Simulation summary

BaSnTeO6 (P312, trigonal) was studied in HSE06, where its calculated bandgap energy equals 4.58 eV.
anti-K2NiF4-type Ca4Sb2O was studied in HSE06, where its calculated bandgap energy equals 1.54 eV.
Within r2SCAN, V6W3Mo (P21/m) (no spin) is found to have a calculated bandgap energy of 0.00 eV.
ScInTe3 (Cmc21, orthorhombic) was studied in HSE06, where its calculated bandgap energy equals 1.06 eV.
Within HSE06, RbGa3 (I-4m2, tetragonal) is found to have a calculated bandgap energy of 0.57 eV.
Within HSE06, Ti3GeO8 (Cmmm, orthorhombic) is found to have a calculated bandgap energy of 3.14 eV.
Li2S2O7 (Pnma, orthorhombic) was studied in evGW0, where its calculated bandgap energy equals 10.48 eV.
YCrWO6 (Pna21, orthorhombic) was studied in r2SCAN, where its calculated bandgap energy equals 1.92 eV.
Within r2SCAN, Lu2Mo4O15 (P21/c) is found to have a calculated bandgap energy of 3.72 eV.
Ca2SbH (Cmcm, orthorhombic) was studied in HSE06, where its calculated bandgap energy equals 1.49 eV.
Within HSE06, CaNbO4 (P21/c) is found to have a calculated bandgap energy of 3.87 eV.
Sr3Ga(BO3)3 (R-3) was studied in HSE06, where its calculated bandgap energy equals 6.24 eV.
BaMg3TiN4 (P-1) was studied in HSE06, where its calculated bandgap energy equals 2.67 eV.
Mg2HgTe3 (Cc, monoclinic) was studied in HSE06, where its calculated bandgap energy equals 2.02 eV.
NaGa(SO4)2 (C2/m, monoclinic) was studied in HSE06, where its calculated bandgap energy equals 6.66 eV.
LiLa4CuO8 (Cmmm, orthorhombic) was studied in HSE06, where its calculated bandgap energy equals 2.63 eV.
Within HSEsol, Zr2CuSb3 (P-4m2) is found to have a calculated bandgap energy of 0.00 eV.
TiS2 (P-3m1, trigonal) was studied in r2SCAN, where its calculated bandgap energy equals 0.22 eV. As measured, TiS2 (P-3m1) has a band gap of 0.3 eV (CdI2 type, single crystal).
Ag3AsS3 (R3c) was studied in HSE06, where its calculated bandgap energy equals 2.08 eV. Measurements on it find a band gap of 2.0 eV (approximate).
Within HSE06, cubic double perovskite Sr2AlSbO6 is found to have a calculated bandgap energy of 4.13 eV.
La2Zr2O7 (Cmc21, orthorhombic) was studied in G0W0 with spin-orbit coupling, where its calculated bandgap energy equals 6.09 eV.
Sr3B2N4 (Pm-3m) was studied in HSE06, where its calculated bandgap energy equals 3.03 eV.
Ba2WO5 (P1, triclinic) was studied in an optimally tuned hybrid with spin-orbit coupling, where its calculated bandgap energy equals 5.38 eV. In experiments on Ba2WO5 (Pnma), the band gap is 3.9 eV (powder, UV-vis diffuse reflectance).
Within HSE06, Ba2GeSe (Cmcm, orthorhombic) is found to have a calculated bandgap energy of 0.00 eV.